| Formula | Symmetry | System | experiment | Method | Remark | Result |
|---|---|---|---|---|---|---|
| titanium orthosilicate | I41md, #109 | - | - | GGA-PBEsol | - | reciprocal of the direction-averaged inverse hole effective mass 1.539 mₑ; highest Gamma-point phonon wavenumber of the calculated cell 873.5 cm-1 |
| BPC2 | P2221, #17 | - | - | GLLB-SC | - | reciprocal of the direction-averaged inverse hole effective mass 0.328 mₑ |
| Pb3CdSeSTe2 | P1, #1 | - | - | r²SCAN | - | reciprocal of the direction-averaged inverse hole effective mass 0.343 mₑ; energy relative to the composition-weighted average of Pb3CdSe2Te2 and Pb3CdS2Te2 in their R-3m forms 1.825 meV per atom |
| MgPb3I8 | P2/m | - | - | PBE+D3(BJ) | - | reciprocal of the direction-averaged inverse hole effective mass 1.020 mₑ |
| SnSiO4 | P2 | - | - | GGA-PBEsol | doubtful | reciprocal of the direction-averaged inverse hole effective mass 5.107 mₑ |
| Mo3S4SeTe | Cm, #8 | sheet, 3 layers | - | r2SCAN+D3(BJ) | - | reciprocal of the direction-averaged inverse hole effective mass 1.404 mₑ |
| zinc-blende indium(III) phosphide | - | - | hole mass 0.6 m_e (zincblende) | GLLB-SC | - | reciprocal of the direction-averaged inverse hole effective mass 0.181 mₑ |
| ScInN2 | C2/m | - | - | DFT-LDA | doubtful | reciprocal of the direction-averaged inverse hole effective mass 0.584 mₑ |
| CdMg3SeTe2S | Pmm2 | - | - | GGA-PBEsol | - | reciprocal of the direction-averaged inverse hole effective mass 0.610 mₑ; G_VRH 13.79 GPa; Young's modulus E in the Hill approximation 37.48 GPa; highest Gamma-point phonon wavenumber of the calculated cell 309.5 cm-1; energy relative to the composition-weighted average of CdMg3SeTe3 and CdMg3SeS3 in their Pmm2 forms 10.28 meV per atom; Poisson's ratio from the Hill-averaged bulk and shear moduli 0.359 |
| Ga4Al2As3P3 | P1, #1 | - | - | GGA-PBEsol | - | reciprocal of the direction-averaged inverse hole effective mass 0.246 mₑ; energy relative to the composition-weighted average of Ga2AlP3 and Ga2AlAs3 in their Cc forms 7.293 meV per atom |
| Sr4Al3GaSi4H4 | P3m1, #156 | - | - | GGA-PBEsol | doubtful: the gap is so narrow that the bands may be inverted | reciprocal of the direction-averaged inverse hole effective mass 0.533 mₑ |
| Pb5S3Te2 | R-3m, #166 | - | - | GGA-PBEsol | - | reciprocal of the direction-averaged inverse hole effective mass 0.115 mₑ |
| SnBiSbTe4 | R3m, #160 | sheet, 2 layers | - | rev-vdW-DF2 | - | reciprocal of the direction-averaged inverse hole effective mass 0.355 mₑ |
| MgGeCS | Pmm2, #25 | - | - | BLYP | doubtful | reciprocal of the direction-averaged inverse hole effective mass 0.807 mₑ |
| ScSbSe2Te | R3m, #160 | - | - | SCAN | - | reciprocal of the direction-averaged inverse hole effective mass 0.172 mₑ |
| orthorhombic germanium(II) sulfide | Pnma, #62 | - | hole mass 1.59 m_e (orthorhombic layered, along b, 77 K, ARPES) | r²SCAN | - | reciprocal of the direction-averaged inverse hole effective mass 0.495 mₑ |
| BiSbS3 | Cm, #8 | - | - | rev-vdW-DF2 | - | reciprocal of the direction-averaged inverse hole effective mass 1.775 mₑ |
| BaSrZrTiO6 | Pmm2, #25 | - | - | GGA-PBE | doubtful | reciprocal of the direction-averaged inverse hole effective mass 1.339 mₑ |
| AgAlSSe | Cc, #9 | - | - | GGA-PBE | - | reciprocal of the direction-averaged inverse hole effective mass 0.496 mₑ; G_VRH 19.67 GPa; Young's modulus E in the Hill approximation 52.94 GPa; Poisson's ratio from the Hill-averaged bulk and shear moduli 0.346; polycrystalline longitudinal sound velocity 4.372 km s⁻¹ |
| BiSb3Se2Te4 | Pm, #6 | - | - | rSCAN | - | reciprocal of the direction-averaged inverse hole effective mass 0.073 mₑ |
| GeBi2Te4 | R-3m, #166 | sheet, 2 layers | - | DFT-LDA | - | reciprocal of the direction-averaged inverse hole effective mass 0.207 mₑ |
| Na3Cl2Br | P-6m2, #187 | - | - | LAK | - | reciprocal of the direction-averaged inverse hole effective mass 1.206 mₑ |
| MgZnAl4O8 | F-43m, #216 | - | - | GGA-PBE | doubtful | reciprocal of the direction-averaged inverse hole effective mass 1.066 mₑ |
| InGaSeTe | R3m, #160 | - | - | r²SCAN | - | reciprocal of the direction-averaged inverse hole effective mass 0.232 mₑ |
| Hf2SnS3Se3 | Cm, #8 | - | - | LAK | - | reciprocal of the direction-averaged inverse hole effective mass 0.556 mₑ |
| 3R-gallium(II) selenide | - | sheet, 3 layers | - | r2SCAN+D3(BJ) | - | reciprocal of the direction-averaged inverse hole effective mass 2.718 mₑ |
| Hf2Sn2S3Se5 | Cm, #8 | sheet, 2 layers | - | r2SCAN+rVV10 | - | reciprocal of the direction-averaged inverse hole effective mass 0.353 mₑ |
| ZrSiGeO6 | P2, #3 | - | - | revPBE | doubtful | reciprocal of the direction-averaged inverse hole effective mass 2.495 mₑ |
| W3MoS6Se2 | Cm, #8 | sheet, 1 layer | - | PBE+D3(BJ) | - | reciprocal of the direction-averaged inverse hole effective mass 0.482 mₑ |
| Na3LiTa4O12 | R32, #155 | - | - | GGA-PBEsol | doubtful | reciprocal of the direction-averaged inverse hole effective mass 4.137 mₑ |
| Hf3ZrS4Se4 | Pm | - | - | GGA-PBE | - | reciprocal of the direction-averaged inverse hole effective mass 0.729 mₑ |
| hafnium germanate | Cmmm, #65 | - | - | BLYP | - | reciprocal of the direction-averaged inverse hole effective mass 1.791 mₑ |